Computed values

| Crystal | Space group | Case | Functional | Energy above the Pourbaix hull at pH = 7 and E = 1.23 V [eV atom⁻¹] | Fraction of non-O, non-H atoms dissolved or released as gas at pH 7 and 1.23 V [%] | Pilling–Bedworth ratio for the O-containing solids formed at pH 7 and 1.23 V |
|---|---|---|---|---|---|---|
| Sr2ScRuO6 | P-1 | pH: 7 | a Pourbaix diagram (r2SCAN, with tabulated energies of ions and oxides) | 0.15 | 50 | 0.5 |
| Au5Sc3 | P4/mmm | pH: 7 | a Pourbaix diagram (r2SCAN, with tabulated energies of ions and oxides) | 2.68 | 0.00 | 0.6 |